Simulation summary

r²SCAN+D4 gives Be3 Se4 Zn1 (P-43m) (+1.5% biaxial strain parallel to (110)) an energy relative to the unstrained cell of 4.215 meV/atom and a mean in-plane stress, positive in tension of 2.413 GPa.

optB86b-vdW gives Ag1 Cd2 Ga1 O4 (I-42m) a density of states within about 0.2 eV of the Fermi level of 0.253 states/eV per atom.

HSE06 predicts that Ag2 Ba1 Cd1 Zn1 (F222) has a volume of 26 Å³ per atom.

BLYP gives trinickel silicide (I4/mmm) (with the lattice vectors of Ni3Ge) a density of states within about 0.2 eV of the Fermi level of 0.636 states/eV per atom, a mean Fermi velocity of 3.757 10⁵ m/s and a largest spin moment on one atom of 0.000 μB.

PET-OMat-S (machine-learned potential) gives Cs1 Rb1 Se1 (P42/mmc) a formation energy of -1.1 eV per atom.

r²SCAN predicts that ZnAl2SnN4 (I-4) has a volume of 12 Å³ per atom.

PBEsol predicts that Ca1 Si1 Te4 Zn1 (I-4) has a transverse speed of sound in a polycrystal of 1.154 km/s and an elastic Debye temperature of 121.4 K.

HSE06 gives Ag1 O1 S3 V1 Zn1 (P1) a calculated band gap of 1.6 eV.

PBEsol gives Au1 Ba1 Sn3 (I4mm) a volume of 28 Å³ per atom. Experimentally, Au1 Ba1 Sn3 (I4mm) has a volume of 27.75 Å³/atom (293 K, diffraction).

r²SCAN gives NiZnGe (Pmmm) a formation energy of -0.1 eV per atom.

PET-MAD-S 1.6 (machine-learned potential) gives N1 S3 Sc4 (Cmmm) a formation energy of -2.1 eV per atom.

r²SCAN gives indium tantalate (Cmmm) (+1% [100] uniaxial strain) an energy relative to the unstrained cell of 1.532 meV/atom and a uniaxial stress, positive in tension of 4.306 GPa.

HSE12 predicts that MgCuZn2 (I4/mmm) has a density of states within about 0.2 eV of the Fermi level of 0.196 states/eV per atom and a mean Fermi velocity of 13.34 10⁵ m/s.

SevenNet-l3i5 (machine-learned potential) predicts that In4 O8 Sn1 (C2/m) has a formation energy of -1.5 eV per atom.

r²SCAN+rVV10 predicts that molybdenum disulfide (R-3m) (remark: without LO-TO splitting) has a highest zone-center phonon frequency of 401 cm⁻¹. In the lab, MoS2 (P63/mmc) shows a highest zone-centre phonon of 470 cm⁻¹ (300 K, infrared reflectivity).

HSE12s gives ordered Ge0.5Si0.5C (R3m) (at 10 GPa) a calculated smallest direct gap of 2.909 eV.